DFT results

rhombohedral WSSe (R3m), substitutional chlorine on the sulfur site, 1/12 substitution | PBE+D3(BJ) | unit-cell edge length a: 3.213 Å | unit-cell parameter c: 18.70 Å | doped-site bond distance d_avg, averaged over the 3 nearest neighbours: 2.496 Å | relative variation of the volume per atom: -0.044 %
monoclinic GeSi4 (Cm) | DFT (LDA) | theoretical band gap Eg: 0.47 eV; vs measured: Si0.8Ge0.2 (alloy, amorphous): optical gap = 1.62 eV (film, hydrogenated (a-Si1-xGex:H), glow discharge)
SnPb6GeI16, 2D slab | DFT (PBEsol) | electron affinity (EA): 3.88 eV
Ru2CoNi (Pmmm) | MACE-MPA-0 (machine-learned potential) | lowest zone-center optical phonon frequency (negative if imaginary): 105.9 1/cm
fluorite-type LuH2 (Fm-3m), neutral Lu interstitial, 24-atom cell, Lu-rich | DFT (r2SCAN) | ΔEf: 7.17 eV
(0001)-oriented hexagonal close-packed rhenium surface, 11.1 Å thick | DFT (r2SCAN) | work function φ: 4.99 eV; vs measured: work function = 5.15 eV ((0001) face)
triclinic SnMg4GeSi2N8 (P1), neutral magnesium antisite on the silicon site (site 2 of 2), 32-atom supercell | DFT (r2SCAN) | net μ_spin per cell: 2 μB | maximum local spin moment: 0.310 μB
(100)-oriented R-diniobium pentoxide surface, 19.4 Å thick | DFT (PBE) | electron affinity (EA): 4.39 eV; vs measured: Nb2O5 (phase not stated): electron affinity = 4.25 eV